Calculated properties

- tetragonal ScAgCr2O8 (I-4m2), at 8 GPa: MACE-MPA-0 (machine-learned potential) average volume per atom 12 Å³ per atom
- TeO2Br2 (P4/mmm): r2SCAN+D3(BJ) average volume per atom 24 Å³ per atom
- Mn2FePt2CoAl2 (P-4m2): r²SCAN (remark: doubtful) average volume per atom 13 Å³ per atom
- hexagonal Sc3CoGa3Ge2 (P-62m), -1.5% uniaxial strain parallel to [1-100]: PBEsol average volume per atom 16 Å³ per atom
- tetragonal LaMnSiN (P4/nmm), -1.2% uniaxial strain parallel to [001]: r²SCAN (remark: doubtful) average volume per atom 16 Å³ per atom
- Hg4Zn2S3Te3 (P3m1), at 4.5 GPa: PET-MAD-S 1.6 (machine-learned potential) average volume per atom 26 Å³ per atom
- cubic Sr3SiS (Pm-3m): MS2 average volume per atom 35 Å³ per atom
- orthorhombic C8H10 (Pbca), -1.5% (100) biaxial strain: PET-OMat-S+D3(BJ) (machine-learned potential) average volume per atom 9 Å³ per atom; vs measured: unstrained C8H10 (Pbca): volume = 9.77 Å³/atom (150 K, diffraction)